| compound | symmetry | system | method | remark | volume [Å³/atom] | experiment |
|---|---|---|---|---|---|---|
| tetragonal intermetallic TiTaCu | P4/nmm, No. 129 | - | r2SCAN | - | 15 | - |
| orthorhombic intermetallic Co$_2$PtCu$_3$ | Amm2, No. 38 | - | SevenNet-0 (machine-learned potential) | - | 13 | - |
| TaNb3Ni4 | I4mm | - | HISS | - | 14 | - |
| tetragonal Fe$_3$AlSi$_2$ (iron aluminum silicide) | P4/mmm, No. 123 | - | PBEsol | - | 11 | - |
| cubic TiS2 | Fd-3m | - | PBEsol | - | 19 | TiS2 (C2/m): volume = 39.12 Å³/atom (diffraction) |
| L12 Co$_3$Pt | - | - | PBEsol | - | 12 | - |
| tetragonal SrPt$_2$SnSi (strontium platinum tin silicide) | P4/nmm, No. 129 | - | PBEsol | - | 20 | - |
| hexagonal SrAuAs (strontium gold arsenide) | P6$_3$/mmc, No. 194 | - | AM05 | - | 24 | - |
| trigonal AlCsAsH | P3m1, No. 156 | - | TPSS | - | 25 | - |
| rutile SnO2 | P42/mnm | - | r2SCAN | - | 12 | volume = 11.91 Å³/atom (diffraction) |
| orthorhombic Co$_2$Fe$_4$SiGe | Pmn2$_1$, No. 31 | SL with (m, n) = (2, 2) | r2SCAN | - | 11 | - |
| CaMgLa2Ga8 | P-4m2 | 1 + 1 superlattice | PBEsol | - | 20 | - |
| orthorhombic Eu$_2$Ca$_2$As$_2$O | Cmm2, No. 35 | SL with (m, n) = (2, 2) | HSE06 | - | 25 | - |
| orthorhombic CsRbCd$_2$SbBi | Pma2, No. 28 | SL with (m, n) = (2, 2) | r2SCAN | - | 37 | - |
| hexagonal Ti$_2$GaO (titanium gallium oxide) | P6$_3$/mmc, No. 194 | - | r2SCAN | - | 13 | - |
| Ta4Al3Si3 | P2/c | 2 + 2 superlattice | PBEsol | - | 16 | - |
| hexagonal Hf$_6$GeBi$_2$ | P$\bar{6}$, No. 174 | - | PBEsol | - | 22 | - |
| cubic intermetallic TaCo | Pm$\bar{3}$m, No. 221 | - | EAM (force field) | not the ground state | 14 | - |
| hexagonal LuCuSi (lutetium copper silicide) | P6$_3$/mmc, No. 194 | - | MACE-MPA-0 (machine-learned potential) | - | 17 | volume = 17.33 Å³/atom (diffraction) |
| hexagonal ZrTiTe$_2$ (zirconium titanium telluride) | P$\bar{6}$m2, No. 187 | SL with (m, n) = (1, 1) | r2SCAN | - | 23 | - |
| monoclinic HfCs$_2$F$_4$Br$_2$ | C2/m, No. 12 | - | r2SCAN | - | 28 | - |
| monoclinic Si$_4$N$_4$SO | Cm, No. 8 | - | SevenNet-l3i5 (machine-learned potential) | - | 13 | - |
| monoclinic ScInNb$_2$O$_8$ (scandium indium niobium oxide) | P2, No. 3 | SL with (m, n) = (1, 1) | r2SCAN | - | 12 | - |
| CaMgSbH | P-6m2 | - | PET-MAD-S 1.6 (machine-learned potential) | - | 21 | - |
| trigonal intermetallic Ag$_2$Au | P$\bar{3}$m1, No. 164 | - | PET-MAD-S 1.6 (machine-learned potential) | - | 18 | - |
| cubic LAO | Pm$\bar{3}$m, No. 221 | - | MACE-MPA-0 (machine-learned potential) | - | 11 | volume = 11.11 Å³/atom (diffraction) |
| CoPb2 | I4/mcm | - | r2SCAN | - | 21 | - |
| chalcopyrite copper gallium telluride | I$\bar{4}$2d, No. 122 | - | r2SCAN | - | 27 | - |
| orthorhombic FeCoZnSi (iron cobalt zinc silicide) | Pmma, No. 51 | SL with (m, n) = (2, 2) | PBEsol | - | 11 | - |
| Cd2SiGeN4 | P2221 | 2 + 2 superlattice | HSE06 | - | 12 | - |
| monoclinic CoNiSi$_2$ (cobalt nickel silicide) | P2$_1$/m, No. 11 | SL with (m, n) = (1, 1) | PBEsol | - | 12 | - |
| orthorhombic gold difluoride (AuF$_2$) | Immm, No. 71 | - | LDA | - | 14 | - |